Simulation summary

Crystal & Symmetry & System & Theory & Remark & Result & experiment \\
\hline
Zr$_{3}$GeO$_{8}$ & I$\bar{4}$2m & -1.6% uniaxial strain along [001] & HSE06 & - & lattice constant a 5.019 Å; lattice constant c 10.29 Å; density 6.078 g/cm³; mean distance to the nearest neighbour 1.939 Å; shortest distance from Zr to its first shell of neighbours 2.044 Å; longest distance from Zr to its first shell of neighbours 2.242 Å & unstrained Zr3GeO8 (I-42m): a = 5.005, c = 10.452 Å (diffraction) \\
Co$_{3}$Ni & P$\bar{6}$m2 & - & PBEsol & - & lattice constant a 2.451 Å; lattice constant c 7.948 Å; density 9.456 g/cm³; mean distance to the nearest neighbour 2.434 Å; shortest distance from Co to its first shell of neighbours 2.429 Å; longest distance from Co to its first shell of neighbours 2.451 Å & - \\
In5GaAs4Sb2 & Pmm2 & - & r2SCAN & - & lattice constant a 4.376 Å; lattice constant b 4.378 Å; lattice constant c 18.56 Å; density 5.543 g/cm³; mean distance to the nearest neighbour 2.661 Å & - \\
Sr2MnReO6 & Fm-3m & at 4 GPa & r2SCAN & doubtful & lattice constant a 7.813 Å; density 7.135 g/cm³; mean distance to the nearest neighbour 2.113 Å; shortest distance from Sr to its first shell of neighbours 2.762 Å; longest distance from Sr to its first shell of neighbours 2.762 Å; change in volume -3.981 % & - \\
C$_{18}$H$_{12}$Br$_{4}$ & P$\bar{1}$ & at 2 GPa & r2SCAN+D3(BJ) & - & lattice constant a 6.613 Å; lattice constant b 7.130 Å; lattice constant c 8.732 Å; density 2.406 g/cm³; mean distance to the nearest neighbour 1.232 Å; shortest distance from C to its first shell of neighbours 1.078 Å & - \\
BaEu4Y4 & I4/mmm & - & PBEsol & - & lattice constant a 10.97 Å; lattice constant c 5.186 Å; density 5.855 g/cm³; mean distance to the nearest neighbour 3.591 Å & - \\
Mg$_{2}$Au$_{2}$Ga & Immm & - & r2SCAN & - & lattice constant a 4.260 Å; lattice constant b 5.585 Å; lattice constant c 7.871 Å; density 9.086 g/cm³; mean distance to the nearest neighbour 2.680 Å; shortest distance from Au to another atom 2.578 Å & - \\
Sn3Si3C4Ge2 & P3m1 & at 2 GPa & r2SCAN+rVV10 & - & lattice constant a 3.338 Å; lattice constant c 20.34 Å; density 5.361 g/cm³; mean distance to the nearest neighbour 2.056 Å; shortest distance from Sn to its first shell of neighbours 2.078 Å; longest distance from Sn to its first shell of neighbours 2.252 Å & - \\
TaNbAu$_{8}$Ag$_{2}$ & P4/mmm & -1.5% uniaxial strain along [001] & r2SCAN & - & lattice constant a 2.936 Å; lattice constant c 24.28 Å; density 16.38 g/cm³; mean distance to the nearest neighbour 2.875 Å; shortest distance from Ta to its first shell of neighbours 2.858 Å; longest distance from Ta to its first shell of neighbours 2.936 Å & - \\
Rb$_{2}$MoOCl$_{5}$ & I4mm & +1% biaxial strain in the (110) plane & r2SCAN & - & lattice constant a 7.089 Å; lattice constant c 9.884 Å; density 3.077 g/cm³; mean distance to the nearest neighbour 2.504 Å; shortest distance from Rb to its first shell of neighbours 3.497 Å; longest distance from Rb to its first shell of neighbours 3.593 Å & - \\
Cd$_{2}$Zn$_{2}$Se$_{3}$Te & C2 & -0.5% biaxial strain in the (001) plane & HSE06 & - & lattice constant a 13.28 Å; lattice constant b 6.014 Å; lattice constant c 6.079 Å; density 5.500 g/cm³; mean distance to the nearest neighbour 2.540 Å; shortest distance from Zn to its first shell of neighbours 2.472 Å & - \\
Co2Ag2Cu3 & R3m & at 6 GPa & PBEsol & - & lattice constant a 2.597 Å; lattice constant c 44.30 Å; density 10.09 g/cm³; mean distance to the nearest neighbour 2.521 Å; shortest distance from Co to its first shell of neighbours 2.460 Å; longest distance from Co to its first shell of neighbours 2.680 Å & - \\
ZrWCoSi$_{2}$ & I$\bar{4}$m2 & - & PBEsol & - & lattice constant a 3.732 Å; lattice constant c 10.72 Å; density 8.675 g/cm³; mean distance to the nearest neighbour 2.461 Å; shortest distance from Zr to its first shell of neighbours 2.879 Å; longest distance from Zr to its first shell of neighbours 2.879 Å & - \\
Mo$_{4}$S$_{6}$TeSe & P1 & - & r2SCAN+D3(BJ) & - & lattice constant a 6.449 Å; lattice constant b 6.449 Å; lattice constant c 6.643 Å; density 5.645 g/cm³; mean distance to the nearest neighbour 2.434 Å & - \\
BP & P63/mmc & -0.75% biaxial strain in the (0001) plane & r2SCAN+rVV10 & - & lattice constant a 3.175 Å; lattice constant c 7.901 Å; density 2.011 g/cm³; mean distance to the nearest neighbour 1.833 Å; shortest distance from P to its first shell of neighbours 1.833 Å; longest distance from P to its first shell of neighbours 1.833 Å & unstrained BP (sphalerite, F-43m): density = 2.97 g/cm³ (theoretical (X-ray) density) \\
MgCd$_{4}$S$_{3}$Te$_{2}$ & R3m & -1.5% uniaxial strain along [0001] & HSE06 & - & lattice constant a 4.349 Å; lattice constant c 52.52 Å; density 4.780 g/cm³; mean distance to the nearest neighbour 2.605 Å; shortest distance from S to its first shell of neighbours 2.530 Å; longest distance from S to its first shell of neighbours 2.610 Å & - \\
MgIn2S4 & P63mc & +1% uniaxial strain along [1-100] & r2SCAN+D3(BJ) & - & lattice constant a 3.996 Å; lattice constant c 23.79 Å; density 3.883 g/cm³; mean distance to the nearest neighbour 2.476 Å; shortest distance from Mg to its first shell of neighbours 2.369 Å; longest distance from Mg to its first shell of neighbours 2.602 Å & unstrained MgIn2S4 (spinel, Fd-3m): density = 4.132 g/cm³ (X-ray density) \\
Sn$_{3}$Si$_{6}$C & Imm2 & - & r2SCAN & - & lattice constant a 3.907 Å; lattice constant b 3.929 Å; lattice constant c 28.34 Å; density 4.097 g/cm³; mean distance to the nearest neighbour 2.344 Å; shortest distance from Sn to its first shell of neighbours 2.303 Å & - \\
Hg$_{2}$Mg$_{2}$S$_{3}$Te & Cm & - & r2SCAN & - & lattice constant a 13.87 Å; lattice constant b 4.250 Å; lattice constant c 7.362 Å; density 5.239 g/cm³; mean distance to the nearest neighbour 2.514 Å; β of the conventional cell 100.4 ° & - \\
Pt2Si & P-62m & - & r2SCAN & - & lattice constant a 6.479 Å; lattice constant c 3.615 Å; density 15.86 g/cm³; mean distance to the nearest neighbour 2.412 Å; shortest distance from Pt to its first shell of neighbours 2.366 Å; longest distance from Pt to its first shell of neighbours 2.861 Å & a = 6.436, c = 3.569 Å (β, Fe2P type), density = 16.271 g/cm³ (β, Fe2P type, X-ray density) \\
HfZrS2Te2 & - & sheet, +1% uniaxial strain in its plane, at right angles to a shortest lattice vector & r2SCAN & - & lattice constant a 3.804 Å; lattice constant b 6.665 Å; mean distance to the nearest neighbour 2.661 Å; height between the outermost atoms 3.743 Å; shortest distance from S to its first shell of neighbours 2.540 Å; longest distance from S to its first shell of neighbours 2.587 Å & - \\
CrRh$_{5}$ & Cmmm & - & PBEsol & - & lattice constant a 3.759 Å; lattice constant b 11.25 Å; lattice constant c 3.772 Å; density 11.79 g/cm³; mean distance to the nearest neighbour 2.620 Å & - \\
BaAuAg & C2/m & -2.25% uniaxial strain along [100] & r2SCAN & - & lattice constant a 11.66 Å; lattice constant b 4.901 Å; lattice constant c 8.321 Å; density 8.588 g/cm³; mean distance to the nearest neighbour 2.989 Å; shortest distance from Au to its first shell of neighbours 2.801 Å & - \\
TaNiB$_{2}$ & Pnma & - & PBE & - & lattice constant a 6.039 Å; lattice constant b 3.116 Å; lattice constant c 8.180 Å & a = 6.041, b = 3.104, c = 8.171 Å (diffraction, on the paper's own axes) \\
CdZnO$_{2}$ & P3m1 & +0.5% uniaxial strain along [1-100] & r2SCAN & - & lattice constant a 3.405 Å; lattice constant c 16.89 Å; density 6.186 g/cm³; mean distance to the nearest neighbour 2.036 Å; shortest distance from Zn to its first shell of neighbours 1.943 Å; longest distance from Zn to its first shell of neighbours 2.043 Å & - \\
C2N2S2Se & Pnma & +2.4% biaxial strain in the (001) plane & r2SCAN+D3(BJ) & - & lattice constant a 9.879 Å; lattice constant b 13.22 Å; lattice constant c 4.210 Å; density 2.357 g/cm³; mean distance to the nearest neighbour 1.462 Å; shortest distance from C to its first shell of neighbours 1.163 Å & C2N2S2Se (Pnma): a = 9.89, b = 13.036, c = 4.423 Å (diffraction structure refinement, on the paper's own axes) \\
Fe$_{6}$CAs$_{2}$ & P$\bar{3}$1m & at 10 GPa & PBEsol & - & lattice constant a 4.531 Å; lattice constant c 5.666 Å; density 8.190 g/cm³; mean distance to the nearest neighbour 1.974 Å; mean distance from the Fe site to its first shell of neighbours 1.861 Å & - \\
C$_{6}$H$_{11}$I$_{3}$N$_{2}$O & P2$_{1}$/c & at 2 GPa & PBEsol & - & lattice constant a 6.786 Å; lattice constant b 14.76 Å; lattice constant c 10.90 Å; density 3.110 g/cm³; mean distance to the nearest neighbour 1.336 Å; shortest distance from C to its first shell of neighbours 1.089 Å & C6H11I3N2O (P21/c): a = 7.165, b = 15.559, c = 11.32 Å (single crystal, 150 K, single-crystal X-ray diffraction, on the paper's own axes) \\
In$_{2}$Sn$_{5}$ & R$\bar{3}$m & - & r2SCAN & - & lattice constant a 5.232 Å; lattice constant c 24.17 Å; density 7.157 g/cm³; mean distance to the nearest neighbour 3.211 Å & - \\
MgBeMn2Te4 & Cm & +4.5% uniaxial strain along [010] & PBEsol & - & lattice constant a 7.178 Å; lattice constant b 4.473 Å; lattice constant c 14.49 Å; density 4.756 g/cm³; mean distance to the nearest neighbour 2.588 Å; shortest distance from Mg to its first shell of neighbours 2.730 Å & - \\
Ti$_{2}$PdS$_{6}$ & P$\bar{1}$ & - & HSE06+D3 & - & lattice constant a 3.230 Å; lattice constant b 5.961 Å; lattice constant c 9.650 Å; density 3.783 g/cm³; mean distance to the nearest neighbour 2.280 Å & - \\
SrAg2GeS4 & Pmn21 & +1.5% biaxial strain in the (100) plane & HSE06 & - & lattice constant a 8.994 Å; lattice constant b 6.754 Å; lattice constant c 6.591 Å; density 4.183 g/cm³; mean distance to the nearest neighbour 2.386 Å; shortest distance from S to its first shell of neighbours 2.203 Å & unstrained SrAg2GeS4 (tetragonal, I-42m): density = 4.688 g/cm³ (calculated from X-ray cell) \\